Computed values

compound, symmetry, case, method, remark, result, observed
Ni₃Pt₃CoFe, P4̄m2, -, revPBE, -, net magnetization 1.06 Bohr magnetons per atom, -
WMo3S6Se2, Pm, -1% uniaxial strain along [010], GLLB-SC, -, reciprocal of the direction-averaged inverse hole effective mass 0.801 m_e, -
SbAlO₃, P4mm, -, DFT (LDA), -, electron effective mass m* 0.33 m_e, -
KGe₃P₃, Pmc2₁, "biaxially strained by +2.4% in the (001) plane, cell otherwise fixed", HSE03, -, calculated electronic band gap 1.50 eV, -
SiSe₂, Ibam, -, GW (G0W0 from PBE), -, calculated electronic band gap 2.82 eV, SiSe2 (phase not stated): band gap 2.4 eV
LuY₂LaO₆, P3m1, -, DFT-PBEsol, doubtful, unit-cell edge length c 11.61 Å; Lu-site bond length averaged over the 4 nearest neighbours 2.196 Å, -
Janus SnSSe, P3m1, +1.2% uniaxial strain along [11-20], DFT-HSE06, -, calculated electronic band gap 1.35 eV, "SnSSe (alloy, P-3m1): band gap 1.59 eV (nanostructure, diffuse reflectance)"
ordered W₀.₂₅Mo₀.₇₅S₂, Imm2, -, DFT (LDA), -, reciprocal of the direction-averaged inverse hole effective mass 0.664 m_e, -
ZnSiN2, R3m, -, PET-OMat-S (machine-learned potential), -, B_0 161 GPa, -
TiVO4, P21/c, -1% biaxial strain in the (001) plane, DFT-r2SCAN, -, lattice parameter a 5.362 Å; unit-cell parameter b 4.489 Å; unit-cell edge length c 5.441 Å; mass density 4.502 g/cm^3; mean nearest-neighbour distance 1.907 Å; shortest bond length from O to its first coordination sphere 1.882 Å, -
SnPN₃, Amm2, -, PET-OMAD-S (machine-learned potential), -, V/N 13.8 Å³ per atom, -
BaTeSe, Fmmm, +0.5% biaxial strain in the (010) plane, vdW-DF, -, V/N 39.0 Å³ per atom, -
IrRhO₄, Pmn2₁, "ε_[100] = +2.25%, uniaxial", RPBE, -, DOS near E_F (about ±0.4 eV) 0.517 states/eV per atom, -
AuCu₂Zr, Fm3̄m, -, DFT-PBEsol, -, softest optical mode frequency at q = 0 (negative if unstable) 133.8 cm^-1, -
ZrSe₂, -, sheet, DFT-HSE06, -, electron affinity 4.94 eV, -
AlGaIn₂S₅O, Cm, -, PBEsol+D3(BJ), doubtful: it includes the strain energy of another functional's geometry, ΔE_f -0.95 eV per atom, -
Cu3Au-type Pt₃Ni, -, -, CHGNet 0.3.0 (machine-learned potential), not the ground state, softest optical mode frequency at q = 0 (negative if unstable) 74.73 cm^-1, -
SnGe2O6, C222, -, HSE06@PBE, -, calculated E_g (direct) 4.558 eV, -
wurtzite GaN, P63mc, +1.5% biaxial strain in the (0001) plane, DFT-r2SCAN, -, strain energy E_s 6.955 meV atom⁻¹; mean in-plane stress σ_∥ (positive = tensile) 6.522 GPa, -
Ga₅P₂As₂Sb, R3m, (0001) plane strained biaxially by -1.5%, DFT-PBE, -, ε_zz (z normal to the (0001) plane) 0.652 %, -
Pb6S5Se, P-3m1, -, MACE-MPA-0 (machine-learned potential), -, B_0 49 GPa, -
Cr₂LiTe₂O₁₀, C2/m, -, PBE+U, -, V/N 14.6 Å³ per atom, -
HfZrSe4, P-4m2, -, DFT-PBE, without LO-TO splitting, maximum zone-center phonon frequency (no LO-TO splitting) 224 cm^-1, -
HfN, P63/mmc, -1% biaxial strain in the (0001) plane, DFT-PBEsol, doubtful, ⟨v_F⟩ 5.002 10⁵ m/s, -
Pd₂LaGe₂, I4/mmm, "ε_[100] = +3%, uniaxial", DFT-PBE, -, V/N 20.4 Å³ per atom, -
zinc-blende Si₀.₅Ge₀.₅, -, -, DFT-r2SCAN, -, calculated E_g (direct) 2.133 eV, -
Zr₅HfN₆, P6̄m2, (101̄0) plane strained biaxially by +3.6%, DFT-PBEsol, -, V/N 12.3 Å³ per atom, -
BiCuF₄, R3̄m, -, DFT-r2SCAN, doubtful, reciprocal of the direction-averaged inverse hole effective mass 6.664 m_e, -
V₂Nb₂CN₃, Cm, "-3% [001] uniaxial strain, lateral dimensions fixed", DFT-PBE, -, mean nearest-neighbour distance 2.038 Å; shortest bond length from Nb to its first coordination sphere 2.041 Å; longest Nb bond length in the first coordination shell 2.213 Å, -
ZrWSi₂, Pmc2₁, -, DFT-PBEsol, -, DOS near E_F (about ±0.2 eV) 0.683 states/eV per atom, -
PbTi2HfO6, R32, -, AM05, -, calculated electronic band gap 0.00 eV, -
SnSi4C5, R3m, +2.25% shear strain between [1-100] and [0001], PET-OMAD-S (machine-learned potential), -, strain energy E_s 2.155 meV atom⁻¹; shear stress 2.646 GPa, -